* (010)-oriented orthorhombic Pb3SSe2 surface in Immm, film 12.1 angstroms in thickness: PBEsol CBM depth below vacuum 3.5 eV
* (11-20)-oriented rhombohedral CSi3 surface in R3m, film 6.6 angstroms in thickness: PBEsol workfunction 4.8 eV
* rhombohedral C in R-3m, two-dimensional (2D) nanosheet, thickness 1 layer: rev-vdW-DF2 calculated electronic band gap 0.0 eV; vs experiment: C (graphene): band gap 0.5 eV (monolayer, film, epitaxial layer periodically bonded to SiC substrate, grown at 1360 C; not free-standing graphene, angle-resolved photoemission)
* Ge3Si3N8 in R3, neutral N vacancy (next to 1 Ge and 2 Si), 28-atom cell: PBE cell spin magnetic moment 0.999 μB, maximum atom-resolved spin moment 0.192 μB
* monoclinic Hg3Bi2S2Cl8 in C2/m: SevenNet-l3i5+D3(BJ) (machine-learned potential) volume 27 Å3/atom; vs experiment: volume 26.40 Å³/atom (293 K, diffraction)
* monoclinic HfZrS4 in C2/m, two-dimensional (2D) nanosheet, thickness 1 layer: LDA valence band maximum below the vacuum level 6.3 eV
* (001)-oriented clinoenstatite-type MgGeO3 surface, film 7.6 angstroms in thickness: vdW-DF2 valence band maximum below the vacuum level 6.7 eV
* C54 TiSi2 in Fddd: PBE mean density of states in a window of roughly ±0.2 eV centred on E_F 0.374 states/eV per atom
* chalcopyrite LiGaSe2: PBEsol θ_D^el 231.2 K
* GeSe, two-dimensional (2D) nanosheet: PW91 CBM depth below vacuum 3.4 eV
* trigonal AlBNP in P3m1: HSE06@PBE calculated minimum vertical band gap 2.168 eV
* cubic SrMgAlTaO6 in F-43m: MACE-MPA-0 (machine-learned potential) (remark: doubtful: the cell and its end members may not have kept one structure) ΔH_mix relative to Sr2AlTaO6 (Fm-3m) and Mg2AlTaO6 (Fm-3m) 12.29 meV/atom
* triclinic Si in P-1, As_Si (site 4 of 4), 1/32 substitution: rev-vdW-DF2 calculated electronic gap between occupied and empty levels 0.000 eV
* cubic ScHfCo2 in Fm-3m: PBE total magnetic moment per atom 0.3 Bohr magnetons per atom
* monoclinic Rb2NaAgTi2O6 in C2: PBEsol (remark: doubtful) m_h* (harmonic average over directions) 4.087 m0
* rock-salt ZnO in Fm-3m, (110) surface, 10.7 Å film: PBE mean nearest-neighbour (NN) spacing 2.095 angstrom, film thickness (nucleus to nucleus) 9.078 angstrom, shortest interatomic distance 2.048 angstrom